When Rb2V2CrO7 in P-42_1m is calculated with PBE+U, the volume per atom is 19.5 Å³ per atom.
We ran MEAM (force field) on MnFe2Ni in P4/mmm (+1% uniaxial strain along [001]) and found that its volume per atom is 11.8 Å³ per atom.
We ran DFT (PBE) on RhCuAl2 in P4mm (-1% biaxial strain in the (001) plane) and found that its density of states N(E) averaged over approximately E_F ± 0.2 eV is 0.424 states/eV per atom, its mean Fermi velocity ⟨v_F⟩ is 4.828 10⁵ m/s and its energy relative to the unstrained structure is 2.094 meV/atom.
When KPdIn in F-43m (under 3 GPa) is calculated with PBE+rVV10L, the density of states N(E) averaged over approximately E_F ± 0.2 eV is 0.512 states/eV per atom.
When Hg3S2Se in I-4m2 is calculated with PET-OMat-S (machine-learned potential), the enthalpy of formation is -0.14 eV/atom.
When BaPbZr2O6 in Pmm2 (+3% axial strain in the [001] direction) is calculated with HSE06@PBE, the calculated E_g is 4.95 eV.
When Ga2AlP3 in I-4m2 is calculated with DFT (PBE) (remark: without LO-TO splitting), the highest-frequency Γ mode without LO–TO splitting is 435 cm-1.
When ottemannite ditin trisulfide in Pnma (strained +0.75% in shear between [010] and [001]) is calculated with rev-vdW-DF2, the calculated direct band gap is 0.544 eV.
We ran r2SCAN meta-GGA on GaSn3 in Fm-3m and found that its density of states N(E) averaged over approximately E_F ± 0.2 eV is 0.618 states/eV per atom.
We ran LAK on K3BiO3 in P2_13 (-2.25% isotropic strain within the (111) plane) and found that its calculated E_g is 3.66 eV.
We ran DFT-LDA on Y2MgSe4 in Fd-3m and found that its calculated direct band gap is 1.038 eV.
We ran r2SCAN+D3(BJ) on AlB5N6 in P-62m (uniaxial strain ∥ [1-100]: +3%, transverse dimensions constant) and found that its mean NN distance is 1.493 Å, its smallest first-neighbour distance of boron is 1.423 Å and its first-shell B bond distance (max.) is 1.538 Å.
We ran PET-OMat-S (machine-learned potential) on Mn2PBr in P3m1 (remark: not the ground state; doubtful: it relaxed to a cell whose proportions differ from the given one's by over 8%; without LO-TO splitting) and found that its highest-frequency Γ mode without LO–TO splitting is 331 cm-1.
When Au5Sn in R32 (+2% uniaxial strain along [11-20]) is calculated with RPBE, the density of states N(E) averaged over approximately E_F ± 0.2 eV is 0.284 states/eV per atom.
When zinc(II) sulfide in P6_3/mmc is calculated with DFT (PBE), the calculated direct band gap is 1.514 eV. Experiment gives ZnS (zinc blende, F-43m) a band gap of 3.68 eV (direct, bulk).
When ZrTaGe2 in Immm is calculated with r2SCAN meta-GGA, the density of states N(E) averaged over approximately E_F ± 0.4 eV is 0.422 states/eV per atom.
We ran DFT (PBEsol) on cubic perovskite YAlO3 in Pm-3m and found that its hole eff. mass (directional harmonic avg.) is 0.725 mₑ, its G_H is 148.2 GPa, its polycrystalline Young's modulus (Hill) is 362.0 GPa, its total energy with respect to the R-3c structure is 102.4 meV/atom and its Poisson's ratio (Hill) is 0.221.
We ran DFT (PBEsol) on NbMo3S7Se in P3m1 and found that its density of states N(E) averaged over approximately E_F ± 0.4 eV is 0.188 states/eV per atom.
We ran DFT (PBE) on BaCu3O4 in Cmmm (+2% isotropic strain within the (001) plane) and found that its density of states N(E) averaged over approximately E_F ± 0.2 eV is 0.402 states/eV per atom, its energy relative to the unstrained structure is 12.13 meV/atom and its average in-plane normal stress (+ tensile, − compressive) is 6.033 GPa.
When TiSSe in P-3m1 is calculated with LDA (VWN), the density of states N(E) averaged over approximately E_F ± 0.2 eV is 0.288 states/eV per atom.
When GaAlAsSb in R3m is calculated with r2SCAN meta-GGA, the hole eff. mass (directional harmonic avg.) is 0.153 mₑ.
We ran DFT (PBE) on FeNiTi2O6 in R3 (-1% biaxial strain in the (0001) plane) and found that its volume per atom is 10.3 Å³ per atom.
When SnGe5Si10 in P1 (-2.4% axial strain in the [010] direction) is calculated with DFT (PBEsol), the first-shell Sn bond distance (max.) is 2.555 Å and the mean transverse strain ε_trans is 0.515 %.
When In2GeHfO7 in Cm is calculated with DFT-LDA, the volume per atom is 13.7 Å³ per atom.
We ran DFT (PBE) on Ba3HfSn2O9 in P4/mmm and found that its hole eff. mass (directional harmonic avg.) is 1.619 mₑ.
We ran SevenNet-0 (machine-learned potential) on Hf2CSi in R-3m (+1% biaxial strain in the (0001) plane) and found that its volume per atom is 15.9 Å³ per atom.
We ran MACE-MPA-0 (machine-learned potential) on PdTe in R-3m (remark: doubtful: it includes the strain energy of another functional's geometry) and found that its enthalpy of formation is -0.29 eV/atom. Experimentally, PdTe (P63/mmc) has a formation enthalpy of -39 kJ/mol (298 K).
When WMoS6 in P4/mmm is calculated with PET-MAD-S 1.6 (machine-learned potential), the elastic stiffness coefficient c44 is 14.32 GPa.
When double perovskite strontium magnesium tungstate in I4/m is calculated with PW91, the calculated direct band gap is 3.139 eV. In the lab, Sr2MgWO6 (I4/m) shows an optical gap of 3.6 eV (onset of absorption, approximate).
We ran PET-OMat-S (machine-learned potential) on MnFePd3Ni3 in Amm2 and found that its G_H is 73.64 GPa and its polycrystalline Young's modulus (Hill) is 191.2 GPa.
When HfZr3O8 in P-4m2 is calculated with HSE06@PBE, the calculated direct band gap is 6.185 eV.
We ran PET-OMat-S (machine-learned potential) on D023 zirconium trialuminide in I4/mmm (under 10 GPa) and found that its volume per atom is 16.0 Å³ per atom. In the lab, ZrAl3 (I4/mmm) at ambient pressure shows a volume of 17.26 Å³/atom (diffraction).